DFT results

diamond cubic elemental tin, (111)-plane biaxial strain: -1% by r2SCAN → cell length a 6.536 angstrom, mass density 5.650 g cm⁻³, nearest-neighbor distance averaged over all atoms 2.827 angstrom, shortest Sn–neighbor distance in the first coordination shell 2.827 angstrom, longest center-to-vertex distance in the Sn coordination polyhedron 2.840 angstrom, out-of-plane strain ε<sub>⊥</sub> for the (111) orientation 0.510 %; vs measured: unstrained Sn (diamond structure, Fd-3m): a = 6.489 Å; unstrained Sn (grey tin, Fd-3m): density 5.75 g/cm³ (293 K)
ScCuO<sub>2</sub> (scandium copper oxide) (C2/m, monoclinic) by WC → calculated energy band gap 2.20 eV; vs measured: ScCuO2 (phase not stated): optical gap 3.3 eV
GeSn2Si (Cm) by HSE06 → ΔE<sub>f</sub> 0.20 eV atom⁻¹
AuAgY<sub>2</sub>Ca<sub>2</sub>Te<sub>6</sub> (Amm2, orthorhombic) by PBEsol → longitudinal acoustic velocity (polycrystalline average) 3.036 km/s, v<sub>t</sub> (polycrystal) 1.370 km/s, Debye temperature from elastic constants 151.3 K
Mg7Se2Te5 (R3m) by r2SCAN → lowest ω<sub>opt</sub>(Γ) (< 0 if imaginary) 22.28 cm-1
Sc2YAlO6 (R-3) by HSE06+BSE → exciton binding energy (lowest direct state) 0.913 eV, lowest bright exciton energy 5.409 eV, n<sub>BSE</sub>(589 nm) 2.086
YHOSe (P2<sub>1</sub>/m, monoclinic), -4.5% biaxial (001) strain at constant perpendicular cell length by r2SCAN → strain energy per atom 40.96 meV atom⁻¹, mean in-plane stress σ<sub>∥</sub> (positive = tensile) -9.591 GPa
La<sub>2</sub>AsTe (R-3m, rhombohedral) by r²SCAN+SOC → electronic DOS in a window of about ±0.2 eV centered on the Fermi energy 0.437 states/eV per atom, mean carrier speed at the Fermi energy 5.436 10⁵ m/s
Ba<sub>4</sub>Hf<sub>3</sub>O<sub>10</sub> (barium hafnium oxide) (I4/mmm, tetragonal), under 2 GPa by HSE06 → calculated minimum direct band gap 5.305 eV
Cs<sub>2</sub>AuCl (cesium gold chloride) (Cmcm, orthorhombic) by PBEsol → v<sub>t</sub> (polycrystal) 1.110 km/s, Debye temperature from elastic constants 107.8 K
MgCaTe2 (P4/mmm) by r²SCAN-L → conduction-band effective mass 0.23 m_e
Y<sub>6</sub>WO<sub>12</sub> (yttrium tungsten oxide) (R-3, rhombohedral) by r2SCAN → cell length a 9.762 angstrom, unit cell dimension c 9.324 angstrom, mass density 5.886 g cm⁻³, nearest-neighbor distance averaged over all atoms 2.093 angstrom, mean bond length at the Y site for 7-fold coordination 2.349 angstrom; vs measured: a = 9.755, c = 9.313 Å (powder X-ray diffraction); Y6WO12 (Fm-3m): density 6000 kg/m³
SrMn<sub>2</sub>Sb<sub>2</sub> (strontium manganese antimonide) (P-3m1, trigonal) by PET-OMat-S (machine-learned potential) (remark: not the ground state; doubtful: it relaxed to a cell whose proportions differ from the given one's by over 8%) → atomic volume 28.9 A^3/atom
SrCaMgAsSb (Cmc21) by LDA → ΔE<sub>f</sub> -1.06 eV atom⁻¹
TiRhAl<sub>5</sub> intermetallic (P4/mmm, tetragonal) by PBEsol (remark: without LO-TO splitting) → maximum zone-center phonon frequency (no LO-TO splitting) 363 cm-1
GeNb<sub>3</sub>C<sub>3</sub>Sn (R3m, rhombohedral) by HSE06 → atomic volume 16.2 A^3/atom